Simulation summary

ScPt3Al2 in P4/mmm / DFT-LDA / calculated band gap 0.00 eV
monoclinic ScSnO₂ in C2/m / optPBE-vdW / atomic volume 15.4 Å^3/atom
monoclinic HfSSe in C2/m / r2SCAN+rVV10 / mean bond length between the Hf site and its 6 nearest neighbours 2.606 Å
monoclinic Sr₂CrNbO₆ in C2/m, under uniaxial strain of +3% in the [010] direction / CAM-B3LYP (remark: not the ground state) / net magnetic moment μ 0.30 μB per atom
Y2OH4 in R-3m / r2SCAN+D3(BJ) / CBM effective mass 0.93 mₑ
LiNbOsSn in F-43m / rev-vdW-DF2 / Hill-averaged Poisson ratio 0.307 / polycrystalline longitudinal sound velocity 4.992 km/s / vt (polycrystal) 2.635 km/s / Debye temperature derived from elastic moduli 346.8 K
trigonal arsenic triselenide (As₂Se₃) in P3̄m1 / optB88-vdW / atomic volume 25.0 Å^3/atom [observed: As2Se3 (P21/c): volume 25.93 Å³/atom (diffraction)]
Y2CrN in R-3m / DFT (PBEsol) / mean density of states in a window of roughly ±0.2 eV centred on EF 0.755 states/eV per atom / average electron speed at the Fermi level 2.617 10⁵ m/s / electron spin polarization in an energy window around EF 13.84 % / Hill shear modulus 42.91 GPa / polycrystalline Young's modulus (Hill) 102.6 GPa / elastic constant C11 163.0 GPa